Calculated properties

We ran HSE06 on L21 VRu2Si and found that its a-axis length is 5.886 angstrom.
Experimentally, MnPSe3 (R-3) has a = 6.38, c = 20.023 Å (295 K, powder X-ray diffraction). We ran r2SCANh on rhombohedral MnPSe3 (manganese selenophosphate) in R-3 and found that its a-axis length is 6.397 angstrom and its c-axis lattice parameter is 20.998 angstrom.
Experiment gives PdGa (P213) a = 4.88 Å (FeSi type (B20)). When PdGa in P213 is calculated with revPBE, the a-axis length is 4.993 angstrom.
In the lab, YCrO4 (I41/amd) shows a = 7.112, c = 6.251 Å (diffraction). We ran r2SCAN+D4 on tetragonal YCrO4 (yttrium chromate(V)) in I41/amd and found that its a-axis length is 7.093 angstrom and its c-axis lattice parameter is 6.233 angstrom.